Computed values

Cd1 Pb2 S1 Se2 (No. 5); WC; V/N: 25.8 Å3/atom
Co1 Ni1(11-20) (No. 187), 6.1 Å film; PBEsol; E_vac − EF: 4.54 eV
yttrium hypocarbide(001) (No. 227), 5.1 Å film; r2SCAN; E_vac − EF: 2.80 eV; vs experiment: Y2C (R-3m): work function = 2.9 eV (polycrystal, photoelectron spectroscopy)
Al1 Au1 Cu2 S4 (No. 121), Zn incorporated on the Al sublattice (Zn_Al), 1 in 4; PBEsol; average DOS within approximately ±0.4 eV of the Fermi level: 0.593 states/eV per atom
In3 Se4 (No. 215); HSE06; average DOS within approximately ±0.4 eV of the Fermi level: 0.284 states/eV per atom; Hill shear modulus: 1.50 GPa; polycrystalline Young's modulus (Hill): 4.42 GPa; elastic stiffness c11: 27.26 GPa; elastic stiffness c12: 26.62 GPa; elastic stiffness c44: 3.62 GPa
Au2 Ba1 Ca1 Mg1 (No. 119), neutral Ca vacancy (V_Ca), 25-atom cell; r2SCAN+SOC; average DOS within approximately ±0.4 eV of the Fermi level: 0.554 states/eV per atom
Al2 Ni1 Ta1(110) (No. 123), 10.0 Å film; HSE03+SOC; E_vac − EF: 4.41 eV
Hf1 In2 Pd1 (No. 123), neutral In on the Pd site (In_Pd), 32-atom cell; WC; average DOS within approximately ±0.4 eV of the Fermi level: 0.402 states/eV per atom